First-principles data

At the GGA-PBEsol level, VW$_4$Ge$_3$ (I4/mcm, tetragonal) (+1.5% (001) biaxial strain, out-of-plane dimension fixed) (remark: doubtful: the average over energy may be far from the value at the Fermi level itself, and can even change the other way) shows a N(E) within ~0.4 eV of E$_F$ of 0.552 states/eV per atom.
According to r²SCAN, Ba$_3$EuTi$_4$O$_{10}$ (I4/mmm, tetragonal) has a N(E) within ~0.4 eV of E$_F$ of 0.466 states/eV per atom, a spin polarization around the Fermi energy of 45.93 %, a Hill shear modulus of 80.19 GPa, a polycrystalline Young's modulus (Hill) of 200.2 GPa, an elastic constant C$_{11}$ of 304.3 GPa and an elastic constant C$_{12}$ of 93.32 GPa.
According to WC, Zr4Cu4Si3Ge (Pm) has a N(E) within ~0.4 eV of E$_F$ of 0.453 states/eV per atom.
At the HSE level, Ir7Ge3Si (P-6m2) shows a N(E) within ~0.4 eV of E$_F$ of 0.363 states/eV per atom.
At the GGA-PBEsol level, Sc$_2$Zn$_3$Si (Fmmm, orthorhombic) shows a N(E) within ~0.4 eV of E$_F$ of 0.545 states/eV per atom.
At the LDA level, MnNi2Mg3 (P4/mmm) (remark: not the ground state) shows a N(E) within ~0.4 eV of E$_F$ of 0.668 states/eV per atom and a highest spin magnetic moment among all atomic sites of 3.343 μB.
At the r²SCAN level, Mn$_2$B (Fddd, orthorhombic) (+3% (100) biaxial strain, out-of-plane dimension fixed) shows a N(E) within ~0.4 eV of E$_F$ of 1.058 states/eV per atom, a total energy per atom referenced to zero strain of 36.54 meV atom⁻¹ and a mean biaxial stress (tension positive) of 21.29 GPa.
At the MS2 level, Ba$_3$CaSn$_2$O$_9$ (P$\bar{3}$m1, trigonal) shows a N(E) within ~0.4 eV of E$_F$ of 0.797 states/eV per atom.
At the optB88-vdW level, VNiBi (P6$_3$/mmc, hexagonal) (remark: not the ground state) shows a N(E) within ~0.4 eV of E$_F$ of 1.074 states/eV per atom, a spin polarization around the Fermi energy of 16.66 % and a highest spin magnetic moment among all atomic sites of 1.079 μB.
At the HSE06+D3(BJ) level, Sn3Pt2Se10 (P-3m1) (on the lattice of Sn3Pt2S10) shows a N(E) within ~0.4 eV of E$_F$ of 0.061 states/eV per atom.
At the LDA level, MnCu$_4$In (F$\bar{4}$3m, cubic) (AFM ↑↑↓↓) shows a N(E) within ~0.4 eV of E$_F$ of 0.489 states/eV per atom and a highest spin magnetic moment among all atomic sites of 3.519 μB. In the lab, MnCu4In (P63mc) shows an ordered moment of 4.5 μB (for Mn, at 22 K, by neutron diffraction).
According to GGA-PBEsol, Zn2V3MnO8 (R-3m) (+0.75% biaxial strain in the (0001) plane) has a N(E) within ~0.4 eV of E$_F$ of 0.615 states/eV per atom, a spin polarization around the Fermi energy of 70.46 %, a highest spin magnetic moment among all atomic sites of 3.800 μB, a total energy per atom referenced to zero strain of 0.958 meV atom⁻¹ and a mean biaxial stress (tension positive) of 1.926 GPa.
According to GGA-PBEsol, Pd8InSn2 (C2/m) (on the lattice of Au8InSn2) has a N(E) within ~0.4 eV of E$_F$ of 0.495 states/eV per atom, a Hill shear modulus of 19.53 GPa, a polycrystalline Young's modulus (Hill) of 52.17 GPa, a Voigt-Reuss-Hill Poisson ratio ν$_{VRH}$ of 0.336, a polycrystalline longitudinal sound velocity of 2.840 km s⁻¹ and a speed of sound (shear waves, polycrystal) of 1.413 km s⁻¹.
At the mBEEF level, D024 TiPt$_3$ (P6$_3$/mmc, hexagonal) (under biaxial strain of +1% in the (10$\bar{1}$0) plane) shows a N(E) within ~0.4 eV of E$_F$ of 0.504 states/eV per atom.
At the r²SCAN+rVV10 level, TiMo$_3$SSe$_7$ (Cm, monoclinic) (P = 4 GPa) shows a N(E) within ~0.4 eV of E$_F$ of 0.289 states/eV per atom.
According to LAK, NbSn$_3$S$_5$Se$_3$ (Cm, monoclinic) (P = 0.5 GPa) has a N(E) within ~0.4 eV of E$_F$ of 0.305 states/eV per atom.
At the r²SCAN level, Nb$_2$Sn$_3$Pb (Fdd2, orthorhombic) shows a N(E) within ~0.4 eV of E$_F$ of 0.506 states/eV per atom.
According to rSCAN, Pd3Te8 (R-3) (+0.8% uniaxial strain along [0001]) has a N(E) within ~0.4 eV of E$_F$ of 0.513 states/eV per atom.
At the mTASK level, pyrochlore Y$_2$Ru$_2$O$_7$ shows a N(E) within ~0.4 eV of E$_F$ of 0.191 states/eV per atom, a spin polarization around the Fermi energy of -99.02 % and a highest spin magnetic moment among all atomic sites of 1.705 μB. Experiment gives it an ordered moment of 1.36 μB (cubic pyrochlore, for Ru, neutron powder diffraction).
According to r²SCAN, Ta$_6$Nb$_6$PdPt$_3$ (R3, rhombohedral) has a N(E) within ~0.4 eV of E$_F$ of 0.973 states/eV per atom.
According to BEEF-vdW, Mg2HfZrRh2Ga2 (P-4m2) (P-4m2 order with 67% unlike pairs) has a N(E) within ~0.4 eV of E$_F$ of 0.579 states/eV per atom and an energy relative to the P$\bar{4}$m2 ordering with 100% unlike pairs of 41.87 meV atom⁻¹.
At the GGA-PBEsol level, WCr$_3$P$_6$Sb$_2$ (Cm, monoclinic) (remark: doubtful: the average over energy may be far from the value at the Fermi level itself, and can even change the other way) shows a N(E) within ~0.4 eV of E$_F$ of 0.358 states/eV per atom.
At the r²SCAN level, Ga3Al4N3As4 (Imm2) shows a N(E) within ~0.4 eV of E$_F$ of 0.101 states/eV per atom.
At the r²SCAN level, Rh2Al3In3 (Pmc21) (at 6 GPa) shows a N(E) within ~0.4 eV of E$_F$ of 0.326 states/eV per atom.
At the BLYP level, Fe$_2$S$_3$ (P$\bar{3}$1c, trigonal) shows a N(E) within ~0.4 eV of E$_F$ of 0.885 states/eV per atom and a spin polarization around the Fermi energy of -39.35 %.
According to GGA-PBEsol, ScNi$_2$Si$_3$ (I4/mmm, tetragonal) (uniaxially strained by +2% along [100]) has a N(E) within ~0.4 eV of E$_F$ of 0.487 states/eV per atom, a total energy per atom referenced to zero strain of 3.054 meV atom⁻¹ and a tension-positive uniaxial stress of 3.550 GPa.
At the TM level, Mg$_4$Hg$_2$STe$_5$ (P3m1, trigonal) (P = 1 GPa) shows a N(E) within ~0.4 eV of E$_F$ of 0.272 states/eV per atom.
According to GGA-PBEsol, Nb$_2$Mn$_3$Rh (P6$_3$/mmc, hexagonal) has a N(E) within ~0.4 eV of E$_F$ of 1.101 states/eV per atom.
According to optB88-vdW, KBaMo$_6$S$_6$ (P$\bar{6}$, hexagonal) has a N(E) within ~0.4 eV of E$_F$ of 0.378 states/eV per atom.
At the r²SCAN+rVV10 level, MnAu$_{14}$Sn (P4/mmm, tetragonal) shows a N(E) within ~0.4 eV of E$_F$ of 0.332 states/eV per atom, a spin polarization around the Fermi energy of -2.90 % and a highest spin magnetic moment among all atomic sites of 4.487 μB.
At the r²SCAN level, As$_3$Al$_5$N$_7$P (P3m1, trigonal) (constrained to the In$_3$Al$_5$N$_7$P lattice) shows a N(E) within ~0.4 eV of E$_F$ of 0.137 states/eV per atom.
At the GGA-PBEsol level, Ca2Nb2SnGe (Cmcm) (+1% uniaxial strain along [010], other dimensions held) shows a N(E) within ~0.4 eV of E$_F$ of 0.628 states/eV per atom, a total energy per atom referenced to zero strain of 0.685 meV atom⁻¹ and a tension-positive uniaxial stress of 0.924 GPa.